## BeCAs2 (I-42d)
HSE06 results
cell volume per atom: 15.0 Å³/atom

## Ti2CrCoPt2Al2 (P-4m2)
PBEsol results
net spin moment: 0.11 μB/atom

## PtCd<sub>3</sub> (I4/mmm, No. 139)
PBEsol results
bulk modulus B<sub>0</sub>: 117 GPa

## C<sub>4</sub>H<sub>11</sub>NO<sub>2</sub>S (Pmn2<sub>1</sub>, No. 31)
r²SCAN+rVV10 results
directional harmonic mean hole mass ⟨1/m<sub>h</sub>*⟩⁻¹: 1.493 m₀

## MgZn<sub>3</sub>Se<sub>3</sub>Te (R3m, No. 160)
MACE-MPA-0 (machine-learned potential) results
cell volume per atom: 26.1 Å³/atom

## Ti<sub>2</sub>FeIrCo<sub>2</sub>Al<sub>2</sub> (P-4m2, No. 115)
SevenNet-l3i5 (machine-learned potential) results
cell volume per atom: 12.9 Å³/atom

## C₁₂H₈AgN₅Te₃ (C2, No. 5)
rMS-RPBEl results
remark: doubtful: it includes the strain energy of another functional's geometry
formation energy per atom: 0.19 eV/atom

## ScAuIn (P-62m, No. 189)
r²SCAN+SOC results
computed bandgap: 0.00 eV

## Al<sub>5</sub>Te<sub>6</sub> (C2/m, No. 12)
LDA results
DOS near E<sub>F</sub> (about ±0.4 eV): 0.275 states/eV per atom

## Cd<sub>2</sub>PtSn (Cmc2<sub>1</sub>, No. 36), under uniaxial strain of -0.5% in the [001] direction
optB88-vdW results
DOS near E<sub>F</sub> (about ±0.2 eV): 0.355 states/eV per atom

## V2TeSe6 (C2/m)
rev-vdW-DF2 results
cell volume per atom: 22.7 Å³/atom

## MgRuPtIn (P4/mmm, No. 123)
SevenNet-0 (machine-learned potential) results
remark: doubtful: it relaxed to a cell whose proportions differ from the given one's by over 8%
cell volume per atom: 16.7 Å³/atom

## GdBi<sub>2</sub>O<sub>4</sub>Cl (P4/mmm, No. 123), under biaxial strain of -2% in the (001) plane
PBEsol results
cell volume per atom: 16.2 Å³/atom
measured: unstrained GdBi2O4Cl (P4/mmm): volume 16.75 Å³/atom (diffraction)

## InGaTeS (Cm, No. 8), ordered Cm structure with 50% unlike-atom pairs
rev-vdW-DF2 results
remark: doubtful: the gap is so narrow that the bands may be inverted
directional harmonic mean hole mass ⟨1/m<sub>h</sub>*⟩⁻¹: 0.298 m₀

## CdHfN<sub>2</sub> (P3m1, No. 156)
PET-OMAD-S+D3(BJ) (machine-learned potential) results
formation energy per atom: -0.96 eV/atom

## Ga2B3NP4 (R3m)
MACE-MPA-0 (machine-learned potential) results
remark: doubtful: it relaxed to a cell whose proportions differ from the given one's by over 8%
lowest optical phonon frequency at Γ (imaginary shown as negative): -160.1 cm-1

## ZnN<sub>6</sub> (C2, No. 5), under biaxial strain of -3% in the (001) plane
PBEsol results
directional harmonic mean hole mass ⟨1/m<sub>h</sub>*⟩⁻¹: 1.569 m₀
total energy per atom referenced to zero strain: 4.512 meV atom⁻¹
avg. in-plane stress (+ = tension): -1.471 GPa

## Na2Al2As3 (P21/c), -2.4% biaxial strain in the (010) plane
PBEsol results
remark: without LO-TO splitting
highest-frequency Γ mode without LO–TO splitting: 385 cm-1

## C<sub>7</sub>H<sub>6</sub>IN<sub>3</sub>O<sub>4</sub>S<sub>2</sub> (P1, No. 1)
SevenNet-l3i5+D3(BJ) (machine-learned potential) results
cell volume per atom: 11.7 Å³/atom

## SrCaSnPbTe<sub>4</sub> (P2/m, No. 10), under uniaxial strain of +2% in the [010] direction
r2SCAN results
directional harmonic mean hole mass ⟨1/m<sub>h</sub>*⟩⁻¹: 0.302 m₀

## post-perovskite MgGeO<sub>3</sub>, under biaxial strain of -1% in the (001) plane
LAK results
computed min. direct gap: 3.849 eV
measured: unstrained MgGeO3 (Pbca): optical gap 5.68 eV (polycrystal, 295 K, diffuse reflectance)

## Ru2CuAl (P2/m)
OFR2 results
cell volume per atom: 13.1 Å³/atom

## C<sub>4</sub>H<sub>3</sub>N<sub>3</sub> (Pc, No. 7), under uniaxial strain of +4.5% in the [001] direction
rVV10 results
cell volume per atom: 10.6 Å³/atom
measured: unstrained C4H3N3 (Pc): volume 10.74 Å³/atom (158 K, diffraction)

## SrSn3Ti4O12 (Amm2), -1.5% uniaxial strain along [010], other dimensions held
SG4 results
remark: doubtful
electron band mass: 1.22 m₀

## SrPbCr<sub>2</sub>O<sub>8</sub> (I-4m2, No. 119)
CAM-B3LYP+SOC results
computed bandgap: 6.80 eV

## Bi2S2ICl (P3m1)
r²SCAN-L results
electron band mass: 0.51 m₀

## Pd<sub>3</sub>Te<sub>8</sub> (R-3, No. 148)
LDA results
DOS near E<sub>F</sub> (about ±0.4 eV): 0.536 states/eV per atom

## epsilon-Ag<sub>3</sub>Sn, under +4.5% shear between [010] and [001]
AM05 results
computed bandgap: 0.00 eV
measured: unstrained Ag3Sn (Pmmn): band gap 0 eV (a metal, no gap)

## TlCuSnTe<sub>3</sub> (P2<sub>1</sub>/m, No. 11)
HSE06 results
remark: doubtful: it includes the strain energy of another functional's geometry
formation energy per atom: -0.19 eV/atom

## HfLi<sub>4</sub>Zn (F-43m, No. 216)
PBEsol results
formation energy per atom: 0.25 eV/atom

## Ag2GeS3 (Cmc21), -3.6% uniaxial strain along [010], other dimensions held
SOGGA results
total energy per atom referenced to zero strain: 8.718 meV atom⁻¹
uniaxial normal stress (compression negative): -3.572 GPa

## TaAl<sub>2</sub> (Fddd, No. 70)
HSE06 results
DOS near E<sub>F</sub> (about ±0.2 eV): 0.680 states/eV per atom
relative energy E<sub>rel</sub> (reference: P6422 structure): -22.68 meV atom⁻¹